First-principles data

With BLYP, we obtain for Ga2InSc3N6 (space group P3m1) (remark: doubtful: it includes the strain energy of another functional's geometry) an E_f of -0.97 eV/atom.
With optB88-vdW, we obtain for CuTi2Ge (space group P4/mmm) (-1% isotropic strain within the (001) plane) an average volume per atom of 14.8 Å^3/atom.
Calculations on beta-cobalt aluminide ((111) biaxial strain, ε_∥ = +3%, ε_⊥ = 0) with r²SCAN yield an electronic DOS in a window of about ±0.2 eV centered on the Fermi energy of 0.465 states/eV per atom, a mean Fermi speed of 2.853 10⁵ m/s, an energy relative to the unstrained structure of 29.43 meV atom⁻¹ and a mean in-plane stress (negative in compression) of 13.00 GPa.
With MACE-MPA-0 (machine-learned potential), we obtain for CaYSe2 (space group P4/mmm) an E_f of -1.89 eV/atom.
With r²SCAN, we obtain for TlRb2NaCl6 (space group R-3) an average volume per atom of 29.3 Å^3/atom.
Calculations on chalcopyrite zinc silicon arsenide with GGA-PBEsol yield an average volume per atom of 21.4 Å^3/atom.
Calculations on SrAl2P2 (space group P63/mmc) with GGA-PBEsol yield a G_H of 44.28 GPa, a Young's modulus (Voigt–Reuss–Hill average) of 109.1 GPa, a second-order elastic constant C11 of 130.7 GPa, a second-order elastic constant C12 of 38.72 GPa, a second-order elastic constant C13 of 35.64 GPa and a second-order elastic constant C33 of 128.7 GPa.
With PET-MAD-S 1.6 (machine-learned potential), we obtain for W6VTi (space group P4/mmm) an E_f of -0.11 eV/atom.
With CAM-B3LYP, we obtain for 3C-silicon carbide (+0.5% isotropic strain within the (111) plane) (remark: without LO-TO splitting) an ω_max(Γ) of 816 cm^-1. Experimentally, unstrained SiC (3C (zinc blende), F-43m) has a highest zone-centre phonon of 797.5 cm⁻¹ (292 K, FTIR reflectance).
With vdW-DF3-opt1, we obtain for Na (space group Im-3m) an average volume per atom of 35.5 Å^3/atom. Experiment gives Na (Im-3m) a volume of 39.49 Å³/atom (293 K, diffraction).
Calculations on sodium carbide (space group Immm) with r²SCAN yield an E_f of 0.05 eV/atom. Experiment gives Na2C2 (I41/acd) a formation enthalpy of 4.1 kcal/mol.
Calculations on HfTeSe (space group C2/m) (+0.75% isotropic strain within the (100) plane) with rVV10 yield an electronic DOS in a window of about ±0.2 eV centered on the Fermi energy of 0.102 states/eV per atom, an energy relative to the unstrained structure of 0.909 meV atom⁻¹ and a mean in-plane stress (negative in compression) of 0.719 GPa.
Calculations on AuAsTe4 (space group C2/m) (at a pressure of 3 GPa) with GGA-PBEsol yield a min. optical phonon freq. at Γ (imag. as negative) of 49.64 cm^-1.
Calculations on Sn4Sr2SbAs3 (space group Cm) with PET-OMAD-S (machine-learned potential) yield an E_f of -0.53 eV/atom.
With DD-RSH-CAM, we obtain for PtSn2S3Se3 (space group Cm) (at a pressure of 3 GPa) a calculated E_g^dir of 1.713 eV.
With r²SCAN, we obtain for Ga3AlS4Te2 (space group Cm) (remark: doubtful) a m_e* of 0.42 m₀.
Calculations on Mg3BN3 (space group P4/mmm) (-1.2% uniaxial strain along [001]) with r²SCAN yield an energy relative to the unstrained structure of 1.321 meV atom⁻¹ and a σ (uniaxial, tension positive) of -3.310 GPa.
With HISS, we obtain for CuBi2VO6 (space group C2/m) (remark: doubtful: a missing or small moment may come from starting with too little spin, or none) a calculated bandgap energy of 1.60 eV.
Calculations on La2NiP2 (space group I4/mmm) (-1.5% biaxial strain in the (100) plane) with HSE (remark: without LO-TO splitting) yield an ω_max(Γ) of 413 cm^-1.
With r2SCAN+rVV10, we obtain for OsIr7 (space group Fm-3m) an average volume per atom of 14.1 Å^3/atom.
Calculations on In3AlSb2As2 (space group C2) (at 1.5 GPa) with HSE yield a longest As–neighbour distance in the first coordination sphere of 2.643 angstrom and a relative volume change of -2.589 %.
Calculations on ZnMg3Hg2S6 (space group Cm) with MACE-MPA-0 (machine-learned potential) yield a polycrystalline transverse sound velocity of 2.109 km s⁻¹ and a θ_D^el of 244.9 K.
Calculations on InLiK2F6 (space group Fm-3m) with GGA-PBEsol yield a min. optical phonon freq. at Γ (imag. as negative) of -29.92 cm^-1.
Calculations on LiO (space group C2/m) (-2.4% uniaxial strain along [010]) with r²SCAN yield an energy relative to the unstrained structure of 1.965 meV atom⁻¹ and a σ (uniaxial, tension positive) of -2.314 GPa.